Simulation summary

Crystal	Symmetry	System	expt.	Theory	Remark	Result
Cd4SSeTe2	Pm, monoclinic	+1.5% equibiaxial strain in (001)	-	DFT (PBEsol)	-	energy relative to the unstrained cell 2.606 meV/atom; mean in-plane stress, positive in tension 0.899 GPa
Ga4SbAs3	P-43m, cubic	with the lattice vectors of In4SbAs3	-	PBE+D3	-	bulk modulus 18 GPa
TeO2	P43212	+1.6% biaxial strain in the (001) plane	unstrained TeO2 (P41212): refractive index = 2.35; unstrained TeO2 (alpha, tetragonal paratellurite, P41212): electronic permittivity = 5.38 (single crystal, along c, 300 K, FT-IR reflectance); unstrained TeO2 (paratellurite, P41212): size of the birefringence = 0.16 (single crystal, at 589 nm)	DFT (PBE)	-	lowest optical phonon at the zone centre (negative if imaginary) 57.85 cm⁻¹; mean electronic relative permittivity 5.503; long-wavelength refractive index (mean over directions) 2.346; birefringence (extraordinary less ordinary index) 0.132
ScBi2MnO6	R3, rhombohedral	-	-	DFT (PBE)	-	net magnetic moment 0.4 μB per atom
BaCuF4	Cmc21, orthorhombic	+1.5% equibiaxial strain in (001)	-	DFT (PBE)	-	computed band gap 0.0 eV
GeSe	-	sheet, +0.5% biaxial strain in its plane	-	DFT (PBE)	-	energy relative to the unstrained cell 0.165 meV/atom; mean in-plane stress, positive in tension 0.203 N/m
AlCNi3	Pm-3m, cubic	-0.75% equibiaxial strain in (001)	-	DFT (PBEsol)	-	volume 10 Å³ per atom
Co3Cu	Pmmm, orthorhombic	-	-	PW91	-	net magnetic moment 1.2 μB per atom
WAg	Cmmm	at 5 GPa	-	DFT (PBEsol)	-	density 15.44 g/cm³; mean distance to the nearest neighbour 2.642 Å; shortest distance from W to its first shell of neighbours 2.642 Å; change in volume -2.489 %
WPtS4	-	nanosheet	-	HSE06 hybrid DFT	-	computed band gap 0.0 eV
Ce3ZrO8	C2/c, monoclinic	+1.2% equibiaxial strain in (010)	-	DFT (PBEsol)	doubtful	hole mass (harmonic mean over directions) 2.110 m_e
In3Ga3As5Sb	Pm	+2.25% shear strain between [001] and [010]	-	HSE06 hybrid DFT	doubtful: the gap is so narrow that the bands may be crossed or inverted	computed band gap 0.1 eV
Co3Pd2	I4/mmm, tetragonal	(110)-layered antiferromagnetic order	-	DFT (PBEsol)	-	net magnetic moment 0.0 μB per atom
BN	-	nanosheet	-	PBEsol0	-	computed smallest direct gap 6.821 eV
CdZn5Se6	P3m1	-	CdZn5Se6 (alloy, F-43m): band gap = 2.43 eV (295 K, free-exciton photoluminescence)	PBE+D3	-	computed smallest direct gap 0.903 eV
ZnSiO3	Imm2, orthorhombic	uniaxial [100] strain of -1.2%	-	DFT (PBEsol)	-	mean electron effective mass 0.34 electron masses